Simulation summary

| Crystal | Symmetry | Case | Theory | Remark | Result | experiment |
|---|---|---|---|---|---|---|
| CuAl2-type NiTa2 | - | - | TPSS | - | density of states within about 0.2 eV of the Fermi level 0.993 states/eV per atom | - |
| full-Heusler Fe2SiV | - | on the lattice of MnFe2Si | DFT (PBEsol) | - | density of states within about 0.2 eV of the Fermi level 0.909 states/eV per atom; mean Fermi velocity 1.687 10⁵ m/s; spin polarisation near the Fermi level 78.34 %; elastic constant C12 275.4 GPa; elastic constant C44 142.5 GPa; largest spin moment on one atom 0.427 μB | - |
| α-Sn | Fd-3m | - | PBE+SOC | doubtful | density of states within about 0.2 eV of the Fermi level 0.056 states/eV per atom | - |
| Li3Pb | Fm-3m, cubic | - | revPBE+SOC | - | density of states within about 0.2 eV of the Fermi level 0.312 states/eV per atom; mean Fermi velocity 7.410 10⁵ m/s | - |
| GeMoSi5Ti2 | Cm, monoclinic | on the lattice of MoW2GeSi5 | DFT (PBE) | - | density of states within about 0.2 eV of the Fermi level 0.485 states/eV per atom | - |
| HfN5Ru3Zr | Imm2, orthorhombic | - | DFT (PBE) | - | density of states within about 0.2 eV of the Fermi level 0.492 states/eV per atom | - |
| Cu3GeO4 | Cm, monoclinic | on the lattice of Sn3GeO4 | DFT (LDA) | - | density of states within about 0.2 eV of the Fermi level 0.752 states/eV per atom; largest spin moment on one atom 0.000 μB | - |
| Pt | Fm-3m | - | SCAN | - | density of states within about 0.2 eV of the Fermi level 1.627 states/eV per atom; mean Fermi velocity 4.747 10⁵ m/s; shear modulus (Hill average) 35.20 GPa; Young's modulus (Hill average) 101.6 GPa; elastic constant C11 346.4 GPa; elastic constant C12 270.2 GPa | shear modulus 60.4 GPa (polycrystal), Young's modulus 171 GPa (face-centered cubic), C11 347 GPa (fcc), C12 251 GPa (fcc) |
| IPW4 | P4mm, tetragonal | - | optB88-vdW | doubtful | density of states within about 0.2 eV of the Fermi level 0.631 states/eV per atom | - |
| Fe3Ni4Pt | P4/mmm, tetragonal | +1% uniaxial strain along [001] | WC | - | density of states within about 0.2 eV of the Fermi level 0.751 states/eV per atom; spin polarisation near the Fermi level -51.39 %; largest spin moment on one atom 2.803 μB | - |
| CCrTaTi | P-3m1, trigonal | - | DFT (LDA) | - | density of states within about 0.2 eV of the Fermi level 0.934 states/eV per atom | - |
| TiSi (titanium monosilicide) | Cmmm, orthorhombic | - | DFT (LDA) | - | density of states within about 0.2 eV of the Fermi level 0.522 states/eV per atom | - |
| CuHg3 | Fm-3m, cubic | - | LAK | - | density of states within about 0.2 eV of the Fermi level 0.283 states/eV per atom; mean Fermi velocity 7.542 10⁵ m/s; energy relative to the Pm-3m structure -12.07 meV/atom | - |
| Fe3N | P6322 | - | r2SCAN+rVV10 | - | density of states within about 0.2 eV of the Fermi level 0.600 states/eV per atom; spin polarisation near the Fermi level -26.37 %; largest spin moment on one atom 2.489 μB | ordered moment 2 μB (powder, for Fe, SQUID magnetometry) |
| AgBi2In | Immm, orthorhombic | +1% biaxial strain in the (001) plane | DFT (PBE) | - | density of states within about 0.2 eV of the Fermi level 0.507 states/eV per atom; mean Fermi velocity 8.283 10⁵ m/s; mean in-plane stress, positive in tension 0.444 GPa | - |
| Cu2Se2Tl | I4/mmm, tetragonal | - | DFT (PBE) | - | density of states within about 0.2 eV of the Fermi level 0.497 states/eV per atom | - |
| AlO2SbSe2 | Cmmm, orthorhombic | - | DFT (PBEsol) | - | density of states within about 0.2 eV of the Fermi level 0.361 states/eV per atom | - |
| AgCuNiSn | R3m, rhombohedral | at 20 GPa | DFT (r2SCAN) | - | density of states within about 0.2 eV of the Fermi level 0.352 states/eV per atom | - |
| Cu2IrN6Re | R-3, rhombohedral | at 4 GPa | DFT (PBEsol) | - | density of states within about 0.2 eV of the Fermi level 0.585 states/eV per atom | - |
| Fe3Pt2 | I4/mmm, tetragonal | - | DFT (LDA) | - | density of states within about 0.2 eV of the Fermi level 1.006 states/eV per atom; spin polarisation near the Fermi level -9.59 %; largest spin moment on one atom 2.701 μB | - |
| NbWSe4 | P-6m2 | -3.6% biaxial strain in the (0001) plane | GFN1-xTB (tight binding) | - | density of states within about 0.2 eV of the Fermi level 0.819 states/eV per atom; energy relative to the unstrained cell 22.54 meV/atom; mean in-plane stress, positive in tension -5.573 GPa | - |
| AgCuRu | I4mm, tetragonal | +1% biaxial strain in the (110) plane | WC | - | density of states within about 0.2 eV of the Fermi level 0.884 states/eV per atom; mean Fermi velocity 3.954 10⁵ m/s | - |
| N2NbZr | P-6m2, hexagonal | +0.5% biaxial strain in the (0001) plane | DFT (r2SCAN) | - | density of states within about 0.2 eV of the Fermi level 0.402 states/eV per atom; mean Fermi velocity 4.100 10⁵ m/s; energy relative to the unstrained cell 1.103 meV/atom; mean in-plane stress, positive in tension 3.104 GPa | - |
| HfN4Nb3 | Pm-3m, cubic | - | WC | - | density of states within about 0.2 eV of the Fermi level 0.462 states/eV per atom | - |
| Ni (nickel) | Fm-3m, cubic | - | DFT (PBEsol) | - | density of states within about 0.2 eV of the Fermi level 1.658 states/eV per atom; mean Fermi velocity 2.850 10⁵ m/s; spin polarisation near the Fermi level -79.51 %; shear modulus (Hill average) 107.2 GPa; Young's modulus (Hill average) 278.0 GPa; elastic constant C11 317.1 GPa | shear modulus 78 GPa (approximate value), Young's modulus 200 GPa (fcc, 298 K), C11 246.5 GPa (fcc) |
| Hg2SSe | R-3m, rhombohedral | on the lattice of Pb2SSe | DFT (PBEsol) | - | density of states within about 0.2 eV of the Fermi level 0.557 states/eV per atom; mean Fermi velocity 4.329 10⁵ m/s; elastic constant C33 39.91 GPa; elastic constant C44 2.70 GPa | - |
| O6Pb2TiV | P4/mmm, tetragonal | - | TPSS | - | density of states within about 0.2 eV of the Fermi level 0.205 states/eV per atom; spin polarisation near the Fermi level 96.13 %; largest spin moment on one atom 0.969 μB | - |
| LiSnO3 | P4mm | - | DFT (PBE) | - | density of states within about 0.2 eV of the Fermi level 0.702 states/eV per atom | - |
| N2TiZr | R-3m, rhombohedral | at 20 GPa | WC | - | density of states within about 0.2 eV of the Fermi level 0.364 states/eV per atom | - |
| As2PPd4SbSr2 | P4mm, tetragonal | - | rSCAN | - | density of states within about 0.2 eV of the Fermi level 0.406 states/eV per atom | - |
| Sb2SC | P63/mmc | - | DFT (PBE) | - | density of states within about 0.2 eV of the Fermi level 0.253 states/eV per atom | - |
| C2MoTa | Imm2, orthorhombic | - | DFT (r2SCAN) | - | density of states within about 0.2 eV of the Fermi level 0.577 states/eV per atom; mean Fermi velocity 3.353 10⁵ m/s | - |